Calculations on Mn_Cu in BaCuSF [#129] with r²SCAN with HSE06 band edges yield a (−/0) CTL below the CBM of 0.38 eV.
Calculations on Cd_i in MgCdTe2 [#8] with r²SCAN+rVV10 with HSE06 band edges (remark: further charges may be stable) yield a (0/2+) CTL above the VBM of 1.60 eV and a (0/2+) CTL below the CBM of 0.78 eV.
With r²SCAN+rVV10, we obtain for a cubic indium oxide (100)/tetragonal strontium peroxide (001) stack a work of separation W_sep of 0.63 J/m^2 and an interfacial dipole energy of 1.87 eV.
With r2SCAN, we obtain for Sc3RuAu2 [P4/mmm] a principal component of the electric field gradient at the gold site of -7.95 ×10²¹ V/m² and an EFG asymmetry parameter η at the Au site of 0.00.
Calculations on Sc2Co3Sn [P63/mmc] with r²SCAN + SOC yield a local orbital moment on Sc for spin quantisation along the c axis of -0.008 μB and a scandium orbital moment m_orb for S ∥ a of -0.019 μB.
Calculations on WMnIr2 [#123] with r²SCAN + SOC yield a magnetocrystalline anisotropy constant of -1.57 MJ/m³ and an E_MCA of -0.55 meV per magnetic atom.
With G₀W₀@PBE, we obtain for K2Ce(PO4)2 [#141] (structure from r2SCAN relaxation) a computed band-gap energy of 3.9 eV. Measurements on K2Ce(PO4)2 (P21/c) find a band gap of 2.46 eV (optical absorption).
Calculations on Cl_O in foordite (SnNb2O6) (Wyckoff position 8f (0.07, 0.08, 0.59)) with r²SCAN with HSE06 band edges (remark: further charges may be stable) yield a donor ionization energy (0/+) of 0.36 eV.
Calculations on V_Si in 27R-SiC (at (0, 0, 0.44), Wyckoff 3a) with r²SCAN with HSE06 band edges yield a (+/2+) CTL below the CBM of 1.59 eV.
Calculations on Ag6Au2Ga [C2/m] with r2SCAN yield a principal component of the electric field gradient at the gold site of -2.81 ×10²¹ V/m², an EFG asymmetry parameter η at the Au site of 0.12, a size of the Au NMR quadrupolar coupling C_Q of 37.2 MHz and an Au NQR frequency ν_NQR (highest line) of 18.7 MHz.
Calculations on S_N in ZnGa3ON3 [#1] (at (0.15, 0.33, 0.44), Wyckoff 1a) with r²SCAN with HSE06 band edges (remark: further charges may be stable) yield a (0/+) CTL above the VBM of 2.58 eV.
With r²SCAN+rVV10, we obtain for Na3Pb2NpSe6 [#12] an E_hull of 15 meV/atom.
With r2SCAN, we obtain for HfTiAgAu [#99] a principal component of the electric field gradient at the gold site of -18.7 ×10²¹ V/m² and an EFG asymmetry parameter η at the Au site of 0.00.
With r2SCAN, we obtain for CaRhPtGa2 [#119] a principal component of the electric field gradient at the platinum site of 11.9 ×10²¹ V/m², an EFG asymmetry parameter η at the Pt site of 0.00 and an EFG asymmetry parameter η at the Ga site of 0.09.
With r2SCAN, we obtain for Cd2SeTe(110) covered by molybdenum mononitride an areal energy density of the interface of 0.76 J/m^2.
Calculations on CaGe2NbO7 [C2] with r2SCAN yield an RMS atomic displacement (Nb, a axis, 298 K) of 0.066 angstrom, a u_rms(Nb) along b at 298 K of 0.065 angstrom, a u_rms of Nb along c at 298 K of 0.068 angstrom, an RMS atomic displacement (O, a axis, 298 K) of 0.097 angstrom, a u_rms(O) along b at 298 K of 0.094 angstrom and a u_rms of O along c at 298 K of 0.111 angstrom.
With r2SCAN, we obtain for Mg2Ir3Zn [P63/mmc] a principal component of the electric field gradient at the iridium site of -28.2 ×10²¹ V/m² and an EFG asymmetry parameter η at the Ir site of 0.15.
With r²SCAN+rVV10, we obtain for Bi(0001) on B-ended HfB2(0001) (aluminium diboride structure) a metal–substrate work of adhesion W_a (not exceeding 2σ_metal) of 0.46 J/m^2.
Calculations on FrRu2O8 [R-3m] with r2SCAN yield a spin stiffness D of 397 meV Å² and an exchange stiffness of 0.75 pJ/m.
With r2SCAN, we obtain for SrPtWO6 [#149] a u_rms of O along c at 298 K of 0.102 angstrom and an rms vibrational amplitude of oxygen in a direction perpendicular to c at 298 K of 0.090 angstrom.
With r²SCAN + SOC, we obtain for ZrFeAl5 [#123] a magnetocrystalline anisotropy constant of -0.20 MJ/m³ and an E_MCA of -0.14 meV per magnetic atom.
Calculations on the N_O–Hf_Al pair in rhombohedral LaAlO3 with PBE0 yield a (0/2+) CTL above the VBM of 1.78 eV.
With r²SCAN+rVV10 with HSE06 band edges, we obtain for cubic bismuth silicon oxide (110) grown on cubic lithium fluoride (100) (remark: this method missed its lab check) an E_c(Bi12SiO20) - E_c(LiF) of -5.68 eV.
With r2SCAN, we obtain for 193Ir Mössbauer spectroscopy of CeIr4B4 [#86] a principal component of the electric field gradient at the iridium site of -11.9 ×10²¹ V/m².